Crystal & Space group & Case & Functional & Average volume per atom [Å3/atom] & lab value \\
\hline
tetragonal intermetallic TaVPd & P4mm & P = 3 GPa & SG4 & 15 & - \\
CaCu2O2 & I41/amd & - & HSE06 & 13 & - \\
tetragonal CoPtNi$_{2}$Si$_{4}$ (cobalt platinum nickel silicide) & I4mm & (001) biaxial strain, ε = +2.4% & r2SCAN & 12 & - \\
monoclinic C$_{6}$H$_{14}$N$_{4}$O$_{6}$ & P2$_{1}$/c & (100) biaxial strain, ε = +1.5% & HSE06+D3 & 9 & unstrained C6H14N4O6 (P21/c): volume = 9.32 Å³/atom (200 K, diffraction) \\